Computed values

Formula & Space group & System & Functional & Result & expt. \\
\hline
Pd3Zn & P-6m2 & - & rSCAN & energy of formation -0.27 eV per atom & - \\
Ag$_5$Pd & #155 & - & EAM (force field) & volume 16.7 Å³ per atom & - \\
Ta2WIr & Fm-3m & - & SevenNet-0 (machine-learned potential) & bulk modulus 261 GPa & - \\
Pt$_2$ScSn & #123 & - & HISS+SOC & volume 17.6 Å³ per atom & Pt2ScSn (Fm-3m): volume = 17.28 Å³/atom (diffraction) \\
Cd$_2$CsKP$_2$ & #164 & - & TM & mean electron mass 0.07 electron masses & - \\
L12 Rh$_3$Ta & #221 & [001] axis strained by +2.4%, remaining dimensions unchanged & GGA-PBEsol & lowest optical phonon at the zone centre (negative if imaginary) 113.6 cm⁻¹ & - \\
Al$_4$As$_2$InN$_3$ & #160 & - & DFT-LDA & density of states within about 0.2 eV of the Fermi level 0.133 states/eV per atom & - \\
MgZn4Se5 & I-4 & - & mTASK & mean electron mass 0.20 electron masses & - \\